First-principles data

Formula & Symmetry & Case & Functional & Remark & Result & experimental value \\
\hline
NbS$_2$ & - & two-dimensional (2D) nanosheet, two monolayers stacked with a 180° twist, sulfur above niobium & DFT-LDA & - & vacuum work function 6.33 eV & - \\
MoSSe & - & two-dimensional (2D) nanosheet, two monolayers stacked with a 180° twist, selenium above sulfur & PBE+D3(BJ) & doubtful & electron affinity 4.96 eV & - \\
GaSe & - & two-dimensional (2D) nanosheet, parallel-stacked bilayer, Se on top of Se & PBEsol+D3(BJ) & - & electron affinity 3.74 eV & - \\
AgInS2 & P-4m2 & - & GGA-PBEsol & - & ΔE$_f$ -0.43 eV atom⁻¹ & - \\
Zr$_2$CSe MAX phase & - & - & GGA-PBEsol & - & ΔE$_f$ -1.34 eV atom⁻¹ & - \\
C15 YIr2 & Fd-3m & - & revPBE & - & DOS within ~0.4 eV of E$_F$ 0.700 states/eV per atom & - \\
SnGeSeS & Pm & - & HSE06@PBE & - & theoretical band-gap energy 1.06 eV & - \\
Ti$_2$AgLi & P4mm & - & MACE-MPA-0 (machine-learned potential) & - & average volume per atom 17.2 Å3/atom & - \\
ZnSiO3 & C2/m & - & GGA-PBEsol & doubtful: it includes the strain energy of another functional's geometry & ΔE$_f$ -2.13 eV atom⁻¹ & ZnSiO3 (phase not stated): formation enthalpy = -294.6 kcal/mol, or -2.555 eV/atom (298 K) \\
HfZrTi$_2$Nb$_2$N$_6$ & P3m1 & superlattice with 1/1 periodicity & GGA-PBEsol & - & calculated density 8.405 g cm⁻³; mean NN distance 2.167 Å; lattice parameter along the a axis 3.089 Å; cell length c 15.19 Å; mean Zr–neighbor distance (6 nearest neighbors) 2.244 Å; mean Hf–neighbor distance (6 nearest neighbors) 2.205 Å & - \\
InAlSbAs & R3m & - & GGA-PBEsol & - & ΔE$_f$ -0.18 eV atom⁻¹ & - \\
SnPbGeSi & P-4m2 & 4 + 4 superlattice & GGA-PBEsol & - & theoretical band-gap energy 0.00 eV & - \\
MgZnTe$_2$ & P$\bar{4}$m2 & - & GGA-PBE & - & orientationally averaged effective hole mass (harmonic average) 0.293 m_e & - \\
TaTiNb2Re4 & P21/m & 2 + 2 superlattice & GGA-PBEsol & - & DOS within ~0.4 eV of E$_F$ 0.565 states/eV per atom & - \\
Ir & - & - & RPBE & - & average volume per atom 14.7 Å3/atom & volume = 14.15 Å³/atom (diffraction) \\
Ta$_2$W$_2$Se$_7$S & Cm & superlattice with 1/1 periodicity & PBE+D3(BJ) & - & mean W–neighbor distance (6 nearest neighbors) 2.546 Å; mean Ta–neighbor distance (6 nearest neighbors) 2.552 Å & - \\
TaVNb$_2$N$_4$ & Pmm2 & superlattice with 1/1 periodicity & AM05 & - & theoretical band-gap energy 0.00 eV & - \\
Mg$_4$S$_2$TeSe & R3m & superlattice with 2/2 periodicity & GGA-PBEsol & - & average volume per atom 25.9 Å3/atom & - \\
TiMo$_2$RuCN & Imm2 & superlattice with 1/1 periodicity & r²SCAN & - & ΔE$_f$ -0.36 eV atom⁻¹ & - \\
ZrS$_2$ & - & two-dimensional (2D) nanosheet, 2L, θ = 0°, S aligned over a deeper S atom & optB88-vdW & - & electron affinity 5.72 eV & - \\
FePt2Cu & P4/mmm & - & EAM (force field) & not the ground state & average volume per atom 12.8 Å3/atom & - \\
W$_4$SeTe$_7$ & Pm & - & rev-vdW-DF2 & - & average volume per atom 24.9 Å3/atom & - \\
ScInB$_2$N$_4$ & P3m1 & superlattice with 1/1 periodicity & GGA-PBEsol & - & conduction-band effective mass 0.39 m_e & - \\
HfTiTa$_2$N$_4$ & P2/m & - & GGA-PBEsol & - & ΔE$_f$ -1.54 eV atom⁻¹ & - \\
BN & - & two-dimensional (2D) nanosheet, parallel-stacked bilayer, N on top of N & PBE+D2 & - & theoretical band-gap energy 3.96 eV & - \\
GaAlP$_2$ & P$\bar{4}$m2 & - & GGA-PBEsol & - & average volume per atom 20.3 Å3/atom & - \\
BaSrMo$_2$O$_6$ & P4/mmm & - & r²SCAN & - & DOS within ~0.4 eV of E$_F$ 0.372 states/eV per atom & - \\
AgCu3Ni2AlSn & Pmm2 & 1 + 1 superlattice & SevenNet-l3i5 (machine-learned potential) & - & ΔE$_f$ -0.12 eV atom⁻¹ & - \\
BeSiCS & - & sheet, two layers, turned 180°, S over S & PBE+D3(BJ) & - & theoretical band-gap energy 0.00 eV & - \\
1T-HfSe2 & P-3m1 & - & PBE+D3(BJ) & - & average volume per atom 24.2 Å3/atom & - \\
Zn$_2$PI & - & two-dimensional (2D) nanosheet, parallel-stacked bilayer, I on top of I & PBE+D3(BJ) & doubtful & valence band maximum below the vacuum level 4.44 eV & - \\
Cu$_3$Te$_2$ & P4mm & - & PBEsol+SOC & - & DOS within ~0.4 eV of E$_F$ 0.371 states/eV per atom & - \\